Simulation summary

Compound  Symmetry  Case  Method  Remark  Result  measured
TiNb2WP4  Pmm2  -  GGA-PBEsol  without LO-TO splitting  maximum zone-center phonon frequency (no LO-TO splitting) 425 cm-1  -
hexagonal Ag5 Sn1  P-62m  +2% (0001) biaxial strain, out-of-plane dimension fixed  r2SCAN+D3(BJ)  doubtful  E_strain 9.912 meV per atom  -
tetragonal Bi3 Cs1 Mg4  P4/mmm  -  GGA-PBEsol  without LO-TO splitting  maximum zone-center phonon frequency (no LO-TO splitting) 255 cm-1  -
orthorhombic C1 F1 N2 Sc1  Cmcm  -  GGA-PBEsol  -  static dielectric constant κ 16.2  -
monoclinic La2 O12 Ta2 Y3  C2/m  -  HISS+SOC  doubtful: it includes the strain energy of another functional's geometry  enthalpy of mixing ΔH_mix from the C2/m end members La5Ta2O12 and Y5Ta2O12 27.33 meV per atom  -
trigonal As1 Cu1 Se1  P-3m1  -  GGA-PBEsol  -  ΔH_f -0.05 eV atom⁻¹  -
Ir2CuMg  Cmm2  -  r²SCAN  -  mean atomic volume 14.4 A^3/atom  -
cubic In1 N1 Y3  Pm-3m  -  rMS-RPBEl  -  average DOS within approximately ±0.2 eV of the Fermi level 0.403 states/eV per atom  -
rhombohedral Mo4 Ti1  R-3m  at the lattice parameters of CrMo4  HSE06  -  average DOS within approximately ±0.2 eV of the Fermi level 0.385 states/eV per atom  -
Ca2SnGeP4  I-4  -  r²SCAN  -  mean atomic volume 24.9 A^3/atom  -
monoclinic Al4 Nb1 Rh2 Ru4 Ti1  C2/m  -  GGA-PBEsol  -  mean atomic volume 13.8 A^3/atom  -
tetragonal B2 C2 Mg1  I4/mcm  -  GGA-PBEsol  without LO-TO splitting  maximum zone-center phonon frequency (no LO-TO splitting) 1390 cm-1  -
rhombohedral In1 Rh1  R-3m  -  MS1  -  mean atomic volume 16.3 A^3/atom  In1 Rh1 (Pm-3m): volume 16.32 Å³/atom (diffraction)
Zr2SSeTe2  P3m1  at 0.5 GPa  LDA  -  average DOS within approximately ±0.2 eV of the Fermi level 0.289 states/eV per atom  -
AlBiO3  C2/m  -  LDA  -  mean atomic volume 11.8 A^3/atom  -
Mg2GaSn  I4/mmm  -  HSE06  -  mean atomic volume 21.3 A^3/atom  -
trigonal S3 Se2 Sn3 Te1  P3m1  -  HSE03  -  calculated band-gap energy 0.00 eV  -
orthorhombic I4 In1 Rb3  Cmmm  -  TASK  doubtful  hole effective mass (harmonic mean over directions) 5.105 m₀  -
CsMg2Hg2As3  Pmmm  -  GGA-PBEsol  -  bulk modulus B 30 GPa  -
β-V2O5  -  -1.2% [100] uniaxial strain  LDA  -  E_strain 1.119 meV per atom; σ (uniaxial, tension positive) -2.504 GPa  -
rhombohedral I3 Sn1 Tl1  R-3  -  r²SCAN  -  lowest zone-center optical phonon frequency (negative if imaginary) 19.66 cm-1  -
rhombohedral As1 Li1 Sn1  R-3m  -3% (10-10) biaxial strain, out-of-plane dimension fixed  GGA-PBEsol  -  lowest zone-center optical phonon frequency (negative if imaginary) 70.78 cm-1  -
MgCd3S4  P-4m2  -  WC  doubtful: it includes the strain energy of another functional's geometry  ΔH_f -0.83 eV atom⁻¹  -
hexagonal Cu1 La1 P1  P6_3/mmc  -  GGA-PBEsol  -  Hill-averaged shear modulus G_H 68.50 GPa; VRH Young's modulus 169.6 GPa; elastic stiffness constant C11 214.3 GPa; elastic stiffness constant C12 68.45 GPa; elastic stiffness constant C13 63.03 GPa; elastic stiffness constant C33 161.5 GPa  -